{"compound": "anatase titanium dioxide", "measured": "volume = 12.01 Å³/atom (diffraction)", "method": "DFT-r2SCAN", "cell volume per atom [Å³/atom]": 11}
{"compound": "wurtzite InAs", "space_group": "P63mc", "method": "DFT-PBEsol", "min. optical phonon freq. at Γ (imag. as negative) [1/cm]": 38.16}
{"compound": "InPt3", "space_group": "Cmmm", "method": "BEEF-vdW", "formation energy from the elements [eV atom⁻¹]": -0.3}
{"compound": "MgBr2 (magnesium bromide)", "space_group": "R-3m", "measured": "MgBr2 (P-3m1): band gap = 8.2 eV", "method": "HSE06+D3", "computed minimum vertical band gap [eV]": 5.705}
{"compound": "Ag7Sn", "space_group": "Fm-3m", "method": "GAM", "formation energy from the elements [eV atom⁻¹]": 0.0}
{"compound": "In4NSb2As", "space_group": "Pm", "method": "DFT (LDA)", "remark": "doubtful: it includes the strain energy of another functional's geometry", "ΔH_mix relative to In4NSb3 (Pmm2) and In4NAs3 (Pmm2) [meV/atom]": -1.539}
{"compound": "RuCo3Al4", "space_group": "P4/mmm", "method": "HISS", "computed electronic band gap [eV]": 0.0}
{"compound": "AgBaKSe4V", "space_group": "I-4", "method": "DFT-HSE06", "cell volume per atom [Å³/atom]": 30}